Crystal	Symmetry	Case	Theory	Bulk modulus K [GPa]	measured
TaCoNiAl	R-3m	(2,2) superlattice	PET-OMat-S (machine-learned potential)	195	-
HgGeSb2	I-42d	-	SevenNet-l3i5 (machine-learned potential)	35	-
anti-CdI2-type tantalum hemicarbide	-	-	HSE	281	-
AlGaN2	P3m1	2 + 2 superlattice	PET-MAD-S 1.6 (machine-learned potential)	193	-
CsRbMgCdSb2	Pm	2 + 2 superlattice	PET-OMAD-S (machine-learned potential)	19	-
tungsten (W)	Im-3m	-	WC	334	bulk modulus = 323 GPa
HfZrCSe	P-6m2	-	PET-OMAD-S (machine-learned potential)	156	-
AgInS2	R-3m	-	WC	82	AgInS2 (chalcopyrite, I-42d): bulk modulus = 54.1 GPa
WV4Al	F-43m	-	MACE-MPA-0 (machine-learned potential)	190	-
rock-salt ZnO	Fm-3m	-	PET-OMat-S (machine-learned potential)	160	bulk modulus = 202.5 GPa (powder, 300 K, high-pressure X-ray diffraction)
ordered PbSe0.5S0.5	R-3m	(1,1) superlattice	WC	61	-
LuScCu2Si2	P-6m2	(2,2) superlattice	SevenNet-0 (machine-learned potential)	98	-
Mg4S2SeTe	P-4m2	-	PET-OMat-S (machine-learned potential)	45	-
ordered K0.5Rb0.5GdSeS	P2/m	(1,1) superlattice	GGA-PBEsol	41	-
Pt3Rh3Mg4In2	Pmma	(2,2) superlattice	GGA-PBEsol	143	-
MgHfNbC	P2/m	1 + 1 superlattice	PET-MAD-S 1.6 (machine-learned potential)	103	-